DFT results

Q: What does r2SCAN give for BaSr$_2$BPO$_3$ (space group P6$_3$mc, no. 186)?
A: The electron effective mass m* is 2.05 m0.

Measurements on Ga0.25Al0.75N (alloy, P63mc) find a band gap of 5.2 eV (film, doped, 295 K, photoluminescence).
Task: estimate the HSE06 result for ordered Ga$_{0.25}$Al$_{0.75}$N (space group Amm2, no. 38).
Answer: calculated band gap E$_g$ 4.4 eV

Task: estimate the r²SCAN+D3(BJ) result for RbHS (space group Cmcm, no. 63) (-1% biaxial strain in the (001) plane) (remark: without LO-TO splitting).
Answer: maximum zone-center phonon frequency (no LO-TO splitting) 2633 1/cm

Q: What does LDA give for Cu2CdSnSeTe3 (space group Cm) (-1.5% uniaxial strain along [010])?
A: The cell volume per atom is 27 Å^3/atom.

Task: estimate the r2SCAN result for Al5Si (space group Cmmm).
Answer: mass per unit volume 2.905 g/cm³, mean nearest-neighbour (NN) spacing 2.765 Å, a-axis lattice constant 4.051 Å, lattice constant b 11.93 Å, length of lattice vector c 3.855 Å and average Si-site bond length (12 nearest neighbors) 2.798 Å

Q: What does LDA give for ordered Mg$_{0.2}$Zn$_{0.8}$S$_{0.2}$Se$_{0.8}$ (space group R3m, no. 160)?
A: The enthalpy of formation is -0.8 eV atom⁻¹.

Q: What does HSE06 give for Al$_3$As$_2$Sb (space group I$\bar{4}$m2, no. 119) (at 2 GPa)?
A: The calculated band gap E$_g$ is 1.7 eV.

Task: estimate the PBEsol result for ordered Mg$_{0.6}$Zn$_{0.4}$Se$_{0.4}$Te$_{0.6}$ (space group R3m, no. 160).
Answer: a-axis lattice constant 4.296 Å, length of lattice vector c 53.33 Å, mass per unit volume 4.351 g/cm³, mean nearest-neighbour (NN) spacing 2.589 Å, shortest Mg–neighbor distance in the first coordination shell 2.567 Å and distance from Mg to its farthest first-shell neighbor 2.785 Å

Q: What does r²SCAN+rVV10 give for Zn2InPN4 (space group I-4)?
A: The cell volume per atom is 11 Å^3/atom.

Q: What does r2SCAN give for ordered Cd$_{0.5}$Mg$_{0.5}$S$_{0.25}$Se$_{0.75}$ (space group P3m1, no. 156) (remark: without LO-TO splitting)?
A: The maximum zone-center phonon frequency (no LO-TO splitting) is 356 1/cm.

Q: What does r2SCAN give for MgCdHgSe$_3$ (space group Imm2, no. 44) (remark: without LO-TO splitting)?
A: The maximum zone-center phonon frequency (no LO-TO splitting) is 286 1/cm.

Task: estimate the LDA result for BaPd$_2$ (space group P6/mmm, no. 191) (remark: without LO-TO splitting).
Answer: maximum zone-center phonon frequency (no LO-TO splitting) 229 1/cm

Q: What does PBEsol give for Ti$_4$Ag (space group I4/mmm, no. 139)?
A: The average DOS within approximately ±0.2 eV of the Fermi level is 1.265 states/eV per atom, the G$_H$ is 45.34 GPa, the Young's modulus (Voigt–Reuss–Hill average) is 120.6 GPa, the C11 is 190.1 GPa, the C12 is 55.62 GPa and the C13 is 104.6 GPa.

Q: What does Stillinger-Weber (force field) give for Zn4SSe2Te (space group P-4m2)?
A: The min. optical phonon freq. at Γ (imag. as negative) is 75.62 1/cm.

Q: What does rev-vdW-DF2 give for MoSeTe (space group R3m) (+1.5% biaxial strain in the (0001) plane)?
A: The elastic strain energy is 5.133 meV/atom and the mean in-plane stress (negative in compression) is 2.498 GPa.

Task: estimate the LDA result for Co$_2$ZrSi$_2$ (space group Fmmm, no. 69).
Answer: calculated band gap E$_g$ 0.0 eV

Task: estimate the LAK result for ordered AlP$_{0.8}$Sb$_{0.2}$ (space group R3m, no. 160) (remark: doubtful: it includes the strain energy of another functional's geometry).
Answer: enthalpy of formation -0.6 eV atom⁻¹

Task: estimate the HSE06 result for ordered Mg$_{0.75}$Hg$_{0.25}$O (space group Cmmm, no. 65).
Answer: calculated min. direct gap 2.568 eV

Task: estimate the PET-OMat-S (machine-learned potential) result for Au2B (space group P63/mmc) (remark: without LO-TO splitting).
Answer: maximum zone-center phonon frequency (no LO-TO splitting) 415 1/cm

Task: estimate the r2SCAN result for MgTi$_2$Zr (space group P4mm, no. 99).
Answer: mass per unit volume 4.390 g/cm³, mean nearest-neighbour (NN) spacing 2.896 Å, a-axis lattice constant 2.954 Å, length of lattice vector c 9.155 Å and average Ti-site bond length (12 nearest neighbors) 2.969 Å

Task: estimate the N12 result for ZrAlZn (space group I4mm, no. 107).
Answer: average DOS within approximately ±0.2 eV of the Fermi level 0.562 states/eV per atom and average band velocity magnitude at E$_F$ 4.796 10⁵ m/s

Task: estimate the PET-MAD-S 1.6 (machine-learned potential) result for RbZnSb (space group P$\bar{6}$m2, no. 187).
Answer: enthalpy of formation -0.5 eV atom⁻¹

Task: estimate the rVV10 result for Zr3SeTe5 (space group P3m1).
Answer: bulk modulus B 30 GPa

Task: estimate the HSE06 result for In3GaAl2N6 (space group P3m1).
Answer: calculated min. direct gap 1.618 eV